{"compound": "NiMo5Nb6", "space_group": "Immm", "method": "DFT (r2SCAN)", "volume [Å³ per atom]": 16}
{"compound": "CCl3F3Si", "space_group": "C2/m", "system": "at 2 GPa", "method": "HSE06+D3", "volume [Å³ per atom]": 18, "observed": "CCl3F3Si (C2/m) at ambient pressure: volume = 21.24 Å³/atom (diffraction)"}
{"compound": "RhTa", "space_group": "Pm-3m", "method": "DFT (PBEsol)", "volume [Å³ per atom]": 16}
{"compound": "In3Pd2", "space_group": "P-3m1", "method": "BEEF-vdW", "volume [Å³ per atom]": 21}